DFT-LDA predicts that Ga5AlP2As4 (space group R3, rhombohedral) has a formation energy per atom of -0.4 eV atom⁻¹.

DFT (r2SCAN) gives La2Pt2Hg (space group Immm, orthorhombic) (fixed La2Pt2Zn cell) a lowest optical phonon frequency at Γ (imaginary shown as negative) of 49.78 cm⁻¹.

hybrid DFT (HSE06) gives ordered HfGe0.25Sn0.75 (space group P-43m, cubic) (fixed Pb4GeSn3 cell) a theoretical bandgap of 0.6 eV.

DFT (PBEsol) gives beta-Si3N4 a lowest optical phonon frequency at Γ (imaginary shown as negative) of 174.2 cm⁻¹, an average κL at room temperature of 157.6 W m-1 K-1, a lattice thermal conductivity perpendicular to the c axis at room temperature of 106.4 W m-1 K-1, a lattice thermal conductivity κL along c at room temperature of 260.1 W m-1 K-1 and an orientation-averaged phonon thermal conductivity at room temperature for isotopically pure material of 164.5 W m-1 K-1. Measurements on Si3N4 (P63/m) find a thermal conductivity of 30 W/(m K) (ceramic, hot-pressed, average of commercial grades), a thermal conductivity of 69 W/(m K) (in the basal plane, 300 K) and a thermal conductivity of 180 W/(m K) (β, single crystal, along c, single grain within a sintered ceramic, thermoreflectance microscopy).

DFT (r2SCAN) predicts that Pd9Mg2Zn (space group P-3m1) has a density of states within about 0.4 eV of the Fermi energy of 0.799 states/eV per atom, a maximum zone-centre vibrational frequency of the computational cell of 259.1 cm⁻¹ and an alloy formation enthalpy from the Pm-3m parent compounds Pd3Zn and Pd3Mg of 1.991 meV/atom.

DFT (r2SCAN) predicts that cubic double perovskite Sr2MgMoO6 has a formation energy per atom of -2.9 eV atom⁻¹.

DFT (PBEsol) gives PbHgSeTe (space group P3m1) a volume per atom of 36 A^3/atom.

DFT (r2SCAN) predicts that LaCu2Al (space group P63/mmc, hexagonal) has a formation energy per atom of -0.3 eV atom⁻¹.

r2SCAN+D3(BJ) predicts that BiGaSe2Te (space group P21/m, monoclinic) (under an applied pressure of 3 GPa) (remark: without LO-TO splitting) has an ω_max(Γ) of 238 cm⁻¹.

mBJ gives ordered AlAs0.5Sb0.5 (space group P3m1, trigonal) ((10-10) biaxial strain, ε = -2.4%) a theoretical bandgap of 0.8 eV.

PET-OMAD-S (machine-learned potential) predicts that ordered Sr0.75Ca0.25Hg2 (space group Cm, monoclinic) has a shear modulus (VRH average) of 15.10 GPa, a modulus of elasticity (Hill average) of 40.17 GPa, a maximum zone-centre vibrational frequency of the computational cell of 161.6 cm⁻¹, an alloy formation enthalpy from the Imma parent compounds CaHg2 and SrHg2 of 1.298 meV/atom, a ν (Hill average) of 0.330 and a vL (polycrystal) of 2.447 km/s.

TPSS predicts that PtAlGe (space group F-43m, cubic) has a density of states within about 0.2 eV of the Fermi energy of 0.337 states/eV per atom and a Fermi velocity averaged over the Fermi surface of 9.080 10⁵ m/s.

PBEsol+SOC predicts that MnCoAl (space group P4/nmm, tetragonal) has a density of states within about 0.2 eV of the Fermi energy of 0.858 states/eV per atom, a maximum local spin moment of 1.351 μ_B and a maximum absolute local orbital moment of 0.042 μ_B.

optB88-vdW predicts that Pt8Pd3Au (space group C2/m, monoclinic) (remark: doubtful: it includes the strain energy of another functional's geometry) has an alloy formation enthalpy from the I4/mmm parent compounds Pt2Pd and Pt2Au of -0.463 meV/atom.

DFT (PBEsol) gives V2InN (space group P63/mmc, hexagonal) a c33 of 287.1 GPa, a c44 of 102.7 GPa, a ν (Hill average) of 0.273, a vL (polycrystal) of 6.275 km/s, a S-wave velocity of the polycrystalline material of 3.507 km/s and a Debye temperature ΘD from the average sound velocity of 497.0 K.

DFT (r2SCAN) gives ZrNi4Ag (space group F-43m, cubic) a lattice constant a of 6.777 Å, a crystal density of 9.257 g/cm3, an average nearest-neighbour interatomic distance of 2.526 Å, a min. Ni–1NN distance of 2.384 Å and a longest center-to-vertex distance in the Ni coordination polyhedron of 2.408 Å.